compound  symmetry  case  method  remark  result  experiment
3R-WS2  -  under biaxial strain of -2.25% in the (0001) plane  PBEsol+D3(BJ)  -  volume per atom 15.9 Å³/atom  unstrained WS2 (R3m): volume = 17.74 Å³/atom (diffraction)
YSn3  Fm-3m  2 GPa  PBEsol  -  volume per atom 25.8 Å³/atom  -
InV4AlO8  C2/m  -  r²SCAN  -  net magnetization 0.00 μ_B/atom  -
ordered SnS1.8Se0.2  -  free-standing 2D crystal, biaxial in-plane strain ε = +1%  PBE  -  harmonic mean of the directional hole effective masses 0.451 m₀  -
HfAlB4  Pmmm  -  PBE  -  volume per atom 9.3 Å³/atom  -
K4ZnCSe  R3m  -3% biaxial strain in the (0001) plane, other dimensions held  PBE  -  ΔE vs. the undeformed cell 7.713 meV/atom; average in-plane stress (tensile positive) -1.389 GPa  -
Bi2WO6  Cmce  +2% uniaxial strain along [001], other dimensions held  PBE  doubtful  conduction-band effective mass 0.32 m₀  -
ScInAl2O6  R3  -  PBEsol  -  conduction-band effective mass 0.41 m₀  -
PdNiB  Pmn2_1  -  SevenNet-l3i5 (machine-learned potential)  -  volume per atom 11.4 Å³/atom  -
RuNiCuAl  P4mm  -  SevenNet-0 (machine-learned potential)  doubtful: it relaxed to a cell whose proportions differ from the given one's by over 8%  volume per atom 12.6 Å³/atom  -
hexagonal close-packed Ru  -  under biaxial strain of -3.6% in the (11-20) plane  MACE-MPA-0 (machine-learned potential)  -  ΔE vs. the undeformed cell 89.19 meV/atom; average in-plane stress (tensile positive) -29.11 GPa  -
chalcopyrite AgAlTe2  -  under biaxial strain of +2.25% in the (001) plane  PBE  doubtful  static dielectric constant κ 11.1  -
Ca3CrN3  P63/m  at 5 GPa  PBE  -  maximum spin magnetic moment on a single atom 0.290 μB  -
NbMo2CrN4  P2/m  -  MACE-MPA-0 (machine-learned potential)  -  lowest Γ-point phonon frequency excluding acoustic modes (imaginary reported as negative) -61.91 cm-1  -
AgAlS2  P3m1  +1% axial strain in the [1-100] direction  PET-MAD-S 1.6 (machine-learned potential)  -  ΔE vs. the undeformed cell 0.544 meV/atom; tension-positive uniaxial stress 0.912 GPa  -
HfTiNb2Si4  Pm  under biaxial strain of +1.5% in the (100) plane  PET-OMAD-S (machine-learned potential)  -  ΔE vs. the undeformed cell 7.235 meV/atom; average in-plane stress (tensile positive) 4.947 GPa  -
Cs2LiMnC6N6  Fm-3m  -  LDA  -  maximum spin magnetic moment on a single atom 1.751 μB  -
GeSi2N4  Pm  +1.6% axial strain in the [001] direction  PBE+D3  -  conduction-band effective mass 0.44 m₀  -
ordered Ge0.125Si0.875  Pm  +4.5% shear deformation between [010] and [100]  PBEsol  -  ΔE vs. the undeformed cell 5.957 meV/atom; shearing stress (τ) 2.081 GPa  -
KScHf2O6  Pmm2  -  PBEsol  -  ρ_calc 6.569 g/cm^3; mean nearest-neighbour distance 2.091 Å; lattice parameter a 4.015 Å; unit-cell parameter b 8.178 Å; c lattice constant 4.134 Å; mean distance between the scandium site and the 12 closest atoms 2.728 Å  -
Ge2NCl  -  sheet, +2% biaxial strain in its plane  PBE  -  calculated direct band gap 1.269 eV  -
BPO4  P1  (001)-plane biaxial strain: -3%, cell clamped out of plane  PBEsol  -  mean nearest-neighbour distance 1.458 Å; minimum first-shell distance around O 1.337 Å; longest center-to-vertex distance in the O coordination polyhedron 1.650 Å  -
CaZnO2  R3m  R3m order with 38% unlike pairs  SevenNet-0 (machine-learned potential)  -  enthalpy of formation -2.12 eV atom⁻¹  -
Ta5N6  P6_3/mcm  under biaxial strain of +1% in the (0001) plane  PET-MAD-S 1.6 (machine-learned potential)  -  volume per atom 11.2 Å³/atom  unstrained Ta5N6 (P63/mcm): volume = 10.92 Å³/atom (diffraction)
Pb2ZrHfO6  Pmm2  -  PBEsol  doubtful  harmonic mean of the directional hole effective masses 0.566 m₀  -
15R-ZnS  -  +0.5% axial strain in the [1-100] direction  PBE  -  ΔE vs. the undeformed cell 0.097 meV/atom; tension-positive uniaxial stress 0.441 GPa  -
CoAl2O4  Fd-3m  -  optB88-vdW  not the ground state  maximum spin magnetic moment on a single atom 2.557 μB  ordered moment = 2.4 μB (spinel, powder, for Co, 1.6 K, zero-field 59Co NMR with measured hyperfine coupling)
Mg2TiGeO6  R3  +3.6% biaxial strain in the (0001) plane  PBEsol  -  lattice parameter a 5.197 Å; c lattice constant 13.46 Å; ρ_calc 4.196 g/cm^3; mean nearest-neighbour distance 1.938 Å; minimum first-shell distance around Ge 1.886 Å; longest center-to-vertex distance in the Ge coordination polyhedron 2.017 Å  -
CoV2RuO6  R3  under biaxial strain of +1% in the (0001) plane  rSCAN  -  average DOS within approximately ±0.2 eV of the Fermi level 0.488 states/eV per atom; spin polarisation of the electronic states near the Fermi level 99.75 %; maximum spin magnetic moment on a single atom 2.472 μB  -
GaGe3  Fm-3m  -  r²SCAN  doubtful  average DOS within approximately ±0.2 eV of the Fermi level 0.528 states/eV per atom; mean carrier speed at the Fermi energy 10.71 10⁵ m/s  -
InGa3O6  Cm  -  RPBE  doubtful: it includes the strain energy of another functional's geometry  enthalpy of formation -1.51 eV atom⁻¹  -
cubic perovskite YAlO3  -  -  PBE  -  lattice parameter a 3.713 Å; ρ_calc 5.317 g/cm^3; mean nearest-neighbour distance 2.010 Å; shortest interatomic distance involving Al 1.856 Å  YAlO3 (orthorhombic, Pnma): density = 5.35 g/cm³ (single crystal, undoped)